DFT results

Formula; Symmetry; System; Functional; Remark; Result; expt.
IrCuZnAl intermetallic; I-4m2, tetragonal; -; PBEsol; -; "density of states within about 0.2 eV of the Fermi level 0.307 states/eV per atom; mean Fermi velocity 7.329 10⁵ m/s; shear modulus (Hill average) 63.66 GPa; Young's modulus (Hill average) 171.6 GPa; elastic constant C11 245.1 GPa; elastic constant C12 136.8 GPa"; -
Sr6As3I2Cl; C2/m; -; r2SCAN; -; formation energy -1.82 eV per atom; -
MgSn2ZnTe4 (magnesium tin zinc telluride); C2/m, monoclinic; -; PET-MAD-S 1.6 (machine-learned potential); -; lowest optical phonon at the zone centre (negative if imaginary) -26.15 cm⁻¹; -
ScHgGaAl intermetallic; Pmmm, orthorhombic; -; HISS; -; "transverse speed of sound in a polycrystal 2.645 km/s; elastic Debye temperature 331.2 K"; -
Sc3CoIn2 intermetallic; P4/mmm, tetragonal; (110) biaxial strain, ε = -2.4%; r2SCAN; -; lowest optical phonon at the zone centre (negative if imaginary) 78.92 cm⁻¹; -
Zr4Mo4Al3Ga intermetallic; Amm2, orthorhombic; -; r2SCAN; -; volume 18.1 Å³ per atom; -
NaBe4As3 (sodium beryllium arsenide); R-3m, rhombohedral; -; MS1; -; formation energy -0.26 eV per atom; -
YBS3; C2/m; +2.25% biaxial strain in the (001) plane; PBEsol; -; volume 17.9 Å³ per atom; -
AuS2Cl; C2221, orthorhombic; -; PET-OMat-S+D3(BJ) (machine-learned potential); -; bulk modulus 19 GPa; -
KInCl3 (potassium indium chloride); R3, rhombohedral; -; evGW0@r2SCAN; -; calculated smallest direct gap 4.938 eV; -
SrInGaSe4 (strontium indium gallium selenide); I222, orthorhombic; -; r2SCAN; -; static dielectric constant 11.7; -
NiCuSb2 (nickel copper antimonide); P-3m1, trigonal; (11-20) biaxial strain, ε = -2%; rev-vdW-DF2; -; "density of states within about 0.2 eV of the Fermi level 0.405 states/eV per atom; mean Fermi velocity 6.959 10⁵ m/s; energy relative to the unstrained cell 7.404 meV/atom; mean in-plane stress, positive in tension -3.154 GPa"; -
Ga4B2N4AsP; Cm, monoclinic; -; PET-MAD-S 1.6+D3(BJ) (machine-learned potential); -; formation energy -0.47 eV per atom; -
CaLiBN2; I-4m2, tetragonal; -; RPA@r2SCAN; -; formation energy -1.02 eV per atom; -
V10InGa intermetallic; C2/m, monoclinic; (100) biaxial strain, ε = -2%; PBEsol; -; volume 13.4 Å³ per atom; -
indium(II) telluride (InTe); C2/m, monoclinic; at the lattice parameters of InSe; rVV10; -; calculated smallest direct gap 0.755 eV; unstrained InTe (tetragonal TlSe-type, I4/mcm): band gap = 0.4 eV (77 K, scanning tunnelling spectroscopy)
InGa3N4; Pm; -; revPBE0; -; calculated smallest direct gap 2.946 eV; In0.25Ga0.75N (alloy, wurtzite, P63mc): band gap = 2.71 eV (film, spectroscopic ellipsometry)
HgZnSeS; Cc; -; r2SCAN+D3(BJ)-ATM; -; mean electron effective mass 0.08 electron masses; -
Ca4N2HBr; R-3m; -; HSE06; -; calculated band gap 3.25 eV; -
HfAgZn2 intermetallic; F-43m, cubic; -; HSE12; -; "density of states within about 0.2 eV of the Fermi level 0.281 states/eV per atom; mean Fermi velocity 8.726 10⁵ m/s; shear modulus (Hill average) 32.37 GPa; Young's modulus (Hill average) 88.54 GPa; elastic constant C11 130.3 GPa; elastic constant C12 102.1 GPa"; -
Zn3HfTi2N6 (zinc hafnium titanium nitride); C2/m, monoclinic; -; r2SCAN; -; formation energy -0.98 eV per atom; -
Rb6Fr2Te3Se; Fmm2, orthorhombic; -; r2SCAN; without LO-TO splitting; highest zone-center phonon frequency 94 cm⁻¹; -
Pb2ClF5; I4mm, tetragonal; -; GW (G₀W₀@r2SCAN); -; calculated band gap 3.90 eV; -
PdPtSn2S8; P-1; -; rVV10; doubtful: it relaxed to a cell whose proportions differ from the given one's by over 8%; "hole mass (harmonic mean over directions) 0.484 m_e; shear modulus (Hill average) 24.70 GPa; Young's modulus (Hill average) 62.85 GPa; highest zone-centre vibration of the computed cell 316.5 cm⁻¹; energy of mixing from PdSnS4 and PtSnS4 in the C2/m structure -0.045 meV/atom; Poisson's ratio (Hill average) 0.272"; -
ScHf3Ti2 intermetallic; Amm2, orthorhombic; -; PET-OMAD-S (machine-learned potential); -; formation energy 0.04 eV per atom; -
PbZn3SSe3; Cm; on the lattice of HgZn3SSe3; PBEsol; without LO-TO splitting; highest zone-center phonon frequency 336 cm⁻¹; -
InGaSSe; Cm; -2.25% biaxial strain in the (001) plane, other dimensions held; r2SCAN+D4; -; calculated smallest direct gap 2.084 eV; -
GeSi5C6; Pmm2, orthorhombic; -; PBEsol; -; volume 10.6 Å³ per atom; -
HfTiGe (hafnium titanium germanide); Ima2, orthorhombic; -; PBEsol; -; volume 17.4 Å³ per atom; -
In5AlP3As3; P3m1; -; r2SCAN; -; mean electron effective mass 0.06 electron masses; -
ScPO4; P21/c; on the lattice of ScSbO4; r2SCAN; -; calculated smallest direct gap 2.999 eV; -
BiSbV2O8; P2, monoclinic; -; PBEsol; without LO-TO splitting; highest zone-center phonon frequency 882 cm⁻¹; -